Within r2SCAN meta-GGA, Sc6RuRhAl (space group Immm) is found to have a density of 4.46 g/cm3, an energy relative to competing phases of 16 meV atom⁻¹, a crystal binding energy relative to isolated atoms of 4.91 eV per atom and a density of states at the Fermi energy of 0.98 per eV per atom.
Within DFT (PBE), TlF (space group I213) is found to have an E_f of -1.61 eV per atom. In the lab, TlF (Pbcm) shows a formation enthalpy of -1.68 eV/atom (298 K).
Mg4Rh7As6 (space group Im-3m) was studied in r2SCAN meta-GGA, where its density equals 7.96 g/cm3, its energy relative to competing phases equals -72 meV atom⁻¹, its crystal binding energy relative to isolated atoms equals 4.36 eV per atom and its density of states at the Fermi energy equals 0.33 per eV per atom.
Lu8B18O27Cl24 (space group P31m) was studied in r²SCAN+rVV10, where its density equals 3.48 g/cm3, its energy relative to competing phases equals 42 meV atom⁻¹ and its crystal binding energy relative to isolated atoms equals 5.91 eV per atom.
CuIn5Te8 (space group P-42m) was studied in HSE06 hybrid DFT, where its calculated energy gap equals 1.09 eV. As measured, CuIn5Te8 (alloy, I-42m) has a band gap of 0.94 eV (UV-vis absorption).
AlBAs2 (space group I-42d) was studied in r2SCAN meta-GGA, where its density equals 4.35 g/cm3, its energy relative to competing phases equals 152 meV atom⁻¹ and its crystal binding energy relative to isolated atoms equals 4.10 eV per atom.
CuFe4Au3O12 (space group Im-3) was studied in r2SCAN meta-GGA, where its maximum local moment m_max equals 3.62 μ_B, its saturation magnetisation μ_0M_s equals 0.03 T, its absolute value of the spin polarization at E_F equals 60 % and its energy by which FM order is favored over the best competing order equals -43 meV per magnetic atom.
Li2NiGaO4 (space group P-1) was studied in r²SCAN+U, where its maximum local moment m_max equals 0.99 μ_B, its saturation magnetisation μ_0M_s equals 0.00 T and its energy by which FM order is favored over the best competing order equals -4 meV per magnetic atom.
KLi4BiI2 (space group R3m) was studied in HSE06 hybrid DFT, where its calculated minimum vertical gap between the valence and conduction bands equals 1.61 eV.
V4Co11Si5 (space group I4/m) was studied in r2SCAN meta-GGA, where its maximum local moment m_max equals 1.71 μ_B, its saturation magnetisation μ_0M_s equals 0.79 T, its absolute value of the spin polarization at E_F equals 100 % and its energy by which FM order is favored over the best competing order equals 71 meV per magnetic atom.
BeCO3·H2O (space group Pc) was studied in HSE06 hybrid DFT, where its calculated minimum vertical gap between the valence and conduction bands equals 7.21 eV, its density equals 1.91 g/cm3 and its energy relative to competing phases equals 46 meV atom⁻¹.
Cs3AuSe (space group R3c) was studied in HSE06 hybrid DFT, where its calculated energy gap equals 2.34 eV.